Computed values

With PBEsol, we obtain for the (223) surface of Al (Fm-3m) (unreconstructed, vicinal to (111)) (remark: not checked against measurements) a vacuum work function of 4.17 eV. When Al (Fm-3m) is measured, the work function is 4.1 eV (typical value).

With r2SCAN+rVV10, we obtain for Pd_ML/Ru(0001) (pseudomorphic) (remark: the added element's arrangement is assumed) a vacuum work function of 5.10 eV.

Calculations on the (10-10) surface of WC (P-6m2) (WC-type structure, 17.7 Å slab, relaxed in the 1×1 cell, cut between atomic planes 1.68 Å apart, with C outermost on one side and W on the other) with r2SCAN yield a vacuum work function (on the side cut with C outermost) of 5.40 eV and a vacuum work function (on the side cut with W outermost) of 4.81 eV.

With RPBE, we obtain for Cu(111) with W in a quarter of its top layer (remark: the added element's arrangement is assumed) a vacuum work function of 4.63 eV.

With rev-vdW-DF2, we obtain for a (110) slab of diplatinum silicide (Pt2Si) (I4/mmm, no. 139) (outer planes as cut: Si/Pt2/Si/Pt2 at depths of 0.0/1.4/2.8/4.2 Å, axes: 4.0 × 4.0 × 6.0 Å) (remark: not checked against measurements) a vacuum work function of 4.59 eV. Measurements on Pt2Si (I4/mmm) find a work function of 5.17 eV (photoemission in ultrahigh vacuum).

With RPBE on rescaled PBEsol geometries, we obtain for a (553) slab of metallic rhodium (Rh) (Fm-3m, no. 225) (vicinal to (111), no surface reconstruction) (remark: not checked against measurements) a vacuum work function of 4.71 eV. In the lab, Rh (fcc, Fm-3m) shows a work function of 4.75 eV (polycrystal).

With RPBE, we obtain for bare cubic TaN(100), distorted (remark: a soft, vacancy-free slab, unlike the real crystal) a vacuum work function of 3.24 eV.

With LDA on rescaled PBEsol geometries, we obtain for the (5 5 -1) surface of nickel monoaluminide (NiAl) (Pm-3m, no. 221) (vicinal of (110), no reconstruction, lowest-energy step termination at mid-range μ in PBEsol, lowest CN = 7 (Al), Al step excess of +0.5 atoms per period over bulk and terrace contributions) (remark: not checked against measurements) a vacuum work function of 4.84 eV.

With optB88-vdW//rev-vdW-DF2, we obtain for the (10-11) WAl5 surface (P6_322, no. 182) (outer planes as cut: Al/Al/Al/W at depths of 0.0/0.3/0.7/1.0 Å) (remark: not checked against measurements; the surface reconstructs far from this termination) a vacuum work function of 4.43 eV.

Calculations on the (1 1 -1) surface of molybdenum disilicide (MoSi2) (C11b structure, unreconstructed, vicinal to (110), second lowest-energy edge termination in PBEsol at midway chemical potentials, whose least coordinated atom is Si with 5 neighbours, stoichiometric) with PBEsol (remark: not checked against measurements) yield a vacuum work function of 4.51 eV.

Calculations on the (010) Rh2Si surface (Pnma, no. 62) (axes: 5.5 × 3.9 × 7.4 Å) with optB88-vdW//rev-vdW-DF2 (remark: not checked against measurements) yield a vacuum work function of 5.07 eV.

Calculations on the (3 -1 1) surface of iridium (Ir) (Fm-3m, no. 225) (vicinal to (100), no surface reconstruction) with RPBE on rescaled PBEsol geometries (remark: not checked against measurements) yield a vacuum work function of 5.12 eV.

With optB88-vdW//rev-vdW-DF2, we obtain for a (101) slab of niobium trialuminide (NbAl3) (I4/mmm, no. 139) (outer planes as cut: Al/Al/Nb/Al at depths of 0.0/0.9/1.8/2.6 Å, axes: 3.8 × 3.8 × 8.6 Å) (remark: not checked against measurements) a vacuum work function of 4.01 eV.

Calculations on a (320) slab of tungsten (W) (Im-3m, no. 229) (vicinal to (110), no surface reconstruction) with r2SCAN+rVV10 on rescaled PBEsol geometries (remark: not checked against measurements) yield a vacuum work function of 4.62 eV. In experiments on it, the work function is 4.4 eV ((320) face).

With r2SCAN, we obtain for a (110) slab of hafnium mononitride (HfN) (Fm-3m, no. 225) (optimized 1×1 slab, 16.0 Å thick, cut between layers with spacing d = 1.60 Å, Hf + N termination at both top and bottom) (remark: r2SCAN probably overstates the clean faces' magnetism) a vacuum work function of 3.88 eV. Measurements on HfN (Fm-3m) find a work function of 3.7 eV.

With rev-vdW-DF2, we obtain for a (101) slab of dinickel silicide (Ni2Si) (Pnma, no. 62) (outer planes as cut: Ni/Si/Si/Ni at depths of 0.0/0.3/1.1/1.3 Å, axes: 5.0 × 3.7 × 7.0 Å) (remark: not checked against measurements) a vacuum work function of 4.65 eV. In experiments on Ni2Si (Pnma), the work function is 4.79 eV (polycrystal).